Calculated properties

MoTa2HfO6 [R3]
functional: r2SCAN
density: 10.39 g/cm³
mean distance to the nearest neighbour: 2.087 Å
lattice constant c: 16.12 Å
mean distance from the Ta site to its 6 nearest neighbours: 2.119 Å

tin(II) bromide (SnBr2) [C2/m]
functional: r²SCAN+rVV10
density: 4.941 g/cm³
mean distance to the nearest neighbour: 2.887 Å
lattice constant a: 13.15 Å
lattice constant b: 4.261 Å
lattice constant c: 10.03 Å
β of the conventional cell: 91.86 °
experimental value: SnBr2 (Pnma): density 4.92 g/cm³

SnCo2MnSc2 [P-3m1]
functional: r2SCAN
density: 6.566 g/cm³
mean distance to the nearest neighbour: 2.695 Å
lattice constant a: 4.487 Å
lattice constant c: 5.532 Å
mean distance from the Co site to its 14 nearest neighbours: 2.953 Å

AlScBeSe4 [I-4]
functional: r2SCAN
density: 3.813 g/cm³
mean distance to the nearest neighbour: 2.321 Å
lattice constant a: 5.763 Å
lattice constant c: 10.41 Å
mean distance from the Sc site to its 4 nearest neighbours: 2.582 Å

BaAgIn2 [R3m]
functional: r2SCAN
density: 6.323 g/cm³
mean distance to the nearest neighbour: 3.018 Å
lattice constant a: 4.793 Å
lattice constant c: 18.80 Å
mean distance from the Ba site to its 11 nearest neighbours: 3.734 Å

AuFe2Zn [P4/mmm]
functional: r2SCAN
density: 11.21 g/cm³
mean distance to the nearest neighbour: 2.645 Å
lattice constant a: 3.740 Å
lattice constant c: 3.959 Å
mean distance from the Fe site to its 12 nearest neighbours: 2.697 Å

TiAl3 [P63/mmc]
functional: r2SCAN
density: 3.435 g/cm³
mean distance to the nearest neighbour: 2.760 Å
lattice constant a: 5.536 Å
lattice constant c: 4.692 Å
shortest distance from Al to another atom: 2.757 Å
experimental value: TiAl3 (I4/mmm): density 3.4 g/cm³

galena (lead sulfide), uniaxial strain ε = -1.5% along [110]
functional: r²SCAN+rVV10
density: 7.619 g/cm³
mean distance to the nearest neighbour: 2.962 Å
shortest distance from S to its first shell of neighbours: 2.962 Å
longest distance from S to its first shell of neighbours: 2.972 Å
mean transverse strain: 0.487 %
experimental value: unstrained PbS (cubic, Fm-3m): density 7.61 g/cm³

B2AsP [P3m1], 2 + 2 superlattice
functional: r2SCAN
density: 4.182 g/cm³
mean distance to the nearest neighbour: 1.999 Å
lattice constant a: 3.279 Å
lattice constant c: 10.88 Å
mean distance from P to its 4 nearest neighbours: 1.995 Å
mean distance from As to its 4 nearest neighbours: 2.043 Å

ordered Hf0.5Zr0.5Li [P4mm]
functional: r2SCAN
density: 5.450 g/cm³
mean distance to the nearest neighbour: 2.987 Å
lattice constant a: 3.131 Å
lattice constant c: 8.812 Å
mean distance from the Li site to its 14 nearest neighbours: 3.295 Å

AgZnZr [I4mm]
functional: r2SCAN
density: 8.184 g/cm³
mean distance to the nearest neighbour: 2.767 Å
lattice constant a: 3.103 Å
lattice constant c: 11.15 Å
mean distance from the Zn site to its 10 nearest neighbours: 2.858 Å

orthorhombic platinum monogermanide
functional: r2SCAN
density: 13.53 g/cm³
mean distance to the nearest neighbour: 2.484 Å
lattice constant a: 5.783 Å
lattice constant b: 3.702 Å
lattice constant c: 6.136 Å
mean distance from Ge to its 8 nearest neighbours: 2.703 Å
experimental value: a = 5.75, b = 3.72, c = 6.11 Å (powder, X-ray diffraction, on the paper's own axes)